Calculated properties

Bi2MnS4 in Fd-3m
functional: r2SCAN+rVV10
calculated band-gap energy: 1.83 eV

CaGe2Pd in Immm, orthorhombic
functional: DFT-r2SCAN
calculated band-gap energy: 0.00 eV

PrIr2Ge2 in P4/nmm
functional: DFT-r2SCAN
remark: 4f levels left out
calculated band-gap energy: 0.00 eV

SrSn4Se5 in Immm
functional: DFT-HSE06
calculated band-gap energy: 0.43 eV

Bi2Te in I4_1/amd, tetragonal
functional: r2SCAN+rVV10
calculated band-gap energy: 0.00 eV

F5MoPb in C2/c, monoclinic
functional: r2SCAN+U
calculated band-gap energy: 3.80 eV

ErRb3Sc2Se6 in C2/m, monoclinic
functional: r2SCAN+rVV10
remark: 4f levels left out
calculated band-gap energy: 1.86 eV

β-CsBiS2 in P21/c
functional: DFT-HSE06
calculated band-gap energy: 2.34 eV
observed: band gap = 1.43 eV (β, CsSbS2 type)

CoSbTe in P2/m
functional: DFT-HSE06
calculated band-gap energy: 0.00 eV

BaBr6TlU in P-31c, trigonal
functional: DFT-HSE06
calculated band-gap energy: 2.96 eV

BBa3O3P in P6_3/mmc, hexagonal
functional: DFT-HSE06
calculated band-gap energy: 2.27 eV

EuIn2Ni in Cmcm, orthorhombic
functional: DFT-r2SCAN
calculated band-gap energy: 0.00 eV

Ba2Hf3S8 in C2/m
functional: DFT-HSE06
calculated band-gap energy: 2.61 eV

Np2Si4Tc3 in P2_1/c, monoclinic
functional: DFT-r2SCAN
calculated band-gap energy: 0.00 eV

CuSc3Si2Zn3 in P-62m, hexagonal
functional: DFT-r2SCAN
calculated band-gap energy: 0.00 eV

Ag2CaGa4 in C2/m, monoclinic
functional: DFT-r2SCAN
calculated band-gap energy: 0.00 eV

NiO24P6Ti4 in R-3, rhombohedral
functional: DFT-HSE06
calculated band-gap energy: 4.34 eV

As3Rb4 in Cmcm, orthorhombic
functional: DFT-HSE06
calculated band-gap energy: 0.71 eV

half-Heusler BiHfIr in F-43m, cubic
functional: DFT-HSE06
calculated band-gap energy: 0.06 eV

Ce4NO3 in Pm-3m, cubic
functional: DFT-HSE06
calculated band-gap energy: 0.00 eV

ZnMoO4 (zinc molybdenum oxide) in P2_1/c, monoclinic
functional: DFT-HSE06
calculated band-gap energy: 4.85 eV
observed: ZnMoO4 (wolframite, P2/c): band gap = 3.22 eV

GaTi3Zn2 in Cmmm, orthorhombic
functional: DFT-r2SCAN
calculated band-gap energy: 0.00 eV

Ba3In2O5Te in P4/mmm, tetragonal
functional: GW (G0W0 from HSE06)
calculated band-gap energy: 1.53 eV

K3O7Si2Yb in P6_3/mcm, hexagonal
functional: DFT-HSE06
calculated band-gap energy: 4.55 eV

CaCoN4Ta2 in Cmcm, orthorhombic
functional: DFT-HSE06
calculated band-gap energy: 0.16 eV

CuGaRhO4 in Imma
functional: DFT-HSE06
calculated band-gap energy: 1.61 eV

CaIn2Pd in Cmcm, orthorhombic
functional: DFT-r2SCAN
calculated band-gap energy: 0.00 eV

Au4Bi2Ge in P2_1/m, monoclinic
functional: DFT-HSE06
calculated band-gap energy: 0.00 eV

AsEuRbS3 in P2_1/c, monoclinic
functional: DFT-HSE06
calculated band-gap energy: 2.06 eV
observed: band gap = 2.0 eV

BaLaO6Pu in P-31c, trigonal
functional: DFT-HSE06
calculated band-gap energy: 3.26 eV

CaMnOsP2 in I-4m2, tetragonal
functional: DFT-r2SCAN
calculated band-gap energy: 0.00 eV

AsBiSe3 in R3m, rhombohedral
functional: GW (G0W0 from r2SCAN)
calculated band-gap energy: 0.71 eV